Computed values

formula	space group	system	theory	remark	result	observed
CoLaSi₂	Cmcm	-	vdW-DF2	-	density of states within about 0.2 eV of the Fermi level 0.607 states/eV per atom	-
Fe7Pt	Pmmm	-	DFT-LDA	-	density of states within about 0.2 eV of the Fermi level 0.946 states/eV per atom; spin polarisation near the Fermi level -10.01 %; largest spin moment on one atom 2.678 μB	-
CaGeLi	P6₃/mmc	-	DFT-LDA	doubtful	density of states within about 0.2 eV of the Fermi level 0.490 states/eV per atom	-
NbSe₄Te₂V₂	P3m1	at the lattice parameters of NbMo₂Se₄Te₂	rev-vdW-DF2	-	density of states within about 0.2 eV of the Fermi level 0.717 states/eV per atom; spin polarisation near the Fermi level -23.33 %; largest spin moment on one atom 0.907 μB	-
BPt₂	P6₃/mmc	-	r2SCAN+SOC	-	density of states within about 0.2 eV of the Fermi level 0.544 states/eV per atom	-
Nb₄W₅	I4/mmm	-	vdW-DF-C09	-	density of states within about 0.2 eV of the Fermi level 0.571 states/eV per atom	-
ZrIrZn5	P4/mmm	-	TM	-	density of states within about 0.2 eV of the Fermi level 0.372 states/eV per atom	-
L12 FePt3	Pm-3m	+0.8% biaxial strain in the (001) plane	DFT (r2SCAN)	not the ground state	density of states within about 0.2 eV of the Fermi level 0.577 states/eV per atom; mean Fermi velocity 4.894 10⁵ m/s; spin polarisation near the Fermi level -12.65 %; largest spin moment on one atom 3.659 μB	unstrained FePt3 (Pm-3m): ordered moment = 3.3 μB (for Fe, neutron diffraction)
CaCu₄In	F4̄3m	at 2 gigapascals	DFT (PBEsol)	-	density of states within about 0.2 eV of the Fermi level 0.457 states/eV per atom	-
Ni₂PdSi₂	I4/mmm	-	rSCAN	-	density of states within about 0.2 eV of the Fermi level 0.562 states/eV per atom	-
CoTa₇	Pm3̄	-	DFT-LDA	-	density of states within about 0.2 eV of the Fermi level 1.029 states/eV per atom	-
AsIn₄N₂Sb	P4̄m2	-	hybrid DFT (HSE06)	-	density of states within about 0.2 eV of the Fermi level 0.165 states/eV per atom	-
AgCu	P4/mmm	-1% uniaxial deformation along [100]	MN12-SX	-	density of states within about 0.2 eV of the Fermi level 0.231 states/eV per atom	-
Mo₃Nb₂	R3̄m	-	DFT-LDA	-	density of states within about 0.2 eV of the Fermi level 0.564 states/eV per atom	-
InNi₂Pd	P4/mmm	-1% (001) biaxial strain	DFT (r2SCAN)	-	density of states within about 0.2 eV of the Fermi level 0.731 states/eV per atom; mean Fermi velocity 3.055 10⁵ m/s; spin polarisation near the Fermi level -68.18 %; largest spin moment on one atom 0.431 μB; energy relative to the unstrained cell 1.737 meV/atom; mean in-plane stress, positive in tension -2.038 GPa	-
MoNbW₅	Cm	+3% (001) biaxial strain	DFT (r2SCAN)	-	density of states within about 0.2 eV of the Fermi level 0.398 states/eV per atom; energy relative to the unstrained cell 41.72 meV/atom; mean in-plane stress, positive in tension 13.74 GPa	-
HfSe₆TiZr	Cm	-1% uniaxial deformation along [100]	GAM	-	density of states within about 0.2 eV of the Fermi level 0.141 states/eV per atom	-
CCo₃Pu	Pm3̄m	-	DFT (PBEsol)	-	density of states within about 0.2 eV of the Fermi level 2.566 states/eV per atom; spin polarisation near the Fermi level 85.92 %; shear modulus (Hill average) 17.17 GPa; Young's modulus (Hill average) 50.21 GPa; elastic constant C11 290.8 GPa; elastic constant C12 185.1 GPa	-
h-ditungsten trinitride	-	at 3 gigapascals	vdW-DF3-opt1	-	density of states within about 0.2 eV of the Fermi level 0.396 states/eV per atom	-
IrB₂ (iridium diboride)	Pmmn	at 15 gigapascals	WC	-	density of states within about 0.2 eV of the Fermi level 0.260 states/eV per atom	-
FeSi	Pm-3m	-1.5% uniaxial strain along [001], other dimensions held	DFT (PBEsol)	-	density of states within about 0.2 eV of the Fermi level 0.351 states/eV per atom; energy relative to the unstrained cell 3.679 meV/atom; uniaxial stress, positive in tension -7.639 GPa	-
Au₃Bi	I4/mmm	-	MS2	-	density of states within about 0.2 eV of the Fermi level 0.427 states/eV per atom; mean Fermi velocity 7.036 10⁵ m/s	-
Ag₃PO₄ (silver orthophosphate)	P4̄3m	-	PBEsol+D3(BJ)	-	density of states within about 0.2 eV of the Fermi level 0.105 states/eV per atom	-
NbIr3	P63/mmc	-	hybrid DFT (HSE06)	-	density of states within about 0.2 eV of the Fermi level 0.268 states/eV per atom; shear modulus (Hill average) 219.5 GPa; Young's modulus (Hill average) 546.5 GPa; elastic constant C11 668.1 GPa; elastic constant C12 206.3 GPa; elastic constant C13 184.0 GPa	-